DFT results

formula & space group & functional & atomic volume [Å³ per atom] & lab value \\
\hline
Ga$_{2}$InAsSb$_{2}$ & #119 & PBEsol & 23 & - \\
silver indium telluride (AgInTe$_{2}$) & #160 & PET-OMAD-S (machine-learned potential) & 33 & AgInTe2 (I-42d): volume 33.02 Å³/atom (diffraction) \\
MgZnSi$_{2}$N$_{4}$ & #7 & PET-MAD-S 1.6 (machine-learned potential) & 10 & - \\
silver copper sulfide (AgCuS) & #63 & PET-OMAD-S+D3(BJ) (machine-learned potential) & 16 & volume 18.00 Å³/atom (diffraction) \\
ordered Zr$_{0.75}$Ti$_{0.25}$Se$_{2}$ & #25 & PBE+D3(BJ) & 25 & - \\
InAl$_{2}$BP$_{4}$ & #6 & PET-OMat-S (machine-learned potential) & 19 & - \\
MgCrPCl & Pmm2 & PBEsol & 22 & - \\
BaSr3Zr2Sn2O12 & I4mm & MACE-MPA-0 (machine-learned potential) & 15 & - \\
TiTaSi$_{2}$ & #187 & PBEsol & 15 & - \\
antiperovskite La$_{3}$InN & #221 & MACE-MPA-0 (machine-learned potential) & 27 & volume 26.96 Å³/atom (diffraction) \\
zirconium(IV) sulfide (ZrS$_{2}$) & #14 & PBEsol & 20 & - \\
InGa$_{2}$B$_{2}$P$_{5}$ & #119 & MACE-MPA-0 (machine-learned potential) & 18 & - \\
Si$_{2}$CO$_{6}$ & #21 & MACE-MPA-0 (machine-learned potential) & 12 & - \\
hexagonal sodium phosphide & - & MACE-MPA-0 (machine-learned potential) & 23 & volume 23.32 Å³/atom (165 K, diffraction) \\
chalcopyrite CuInSe2 & I-42d & PBEsol & 24 & volume 24.26 Å³/atom (diffraction) \\
Ge9Sn2C & Cm & PBEsol & 22 & - \\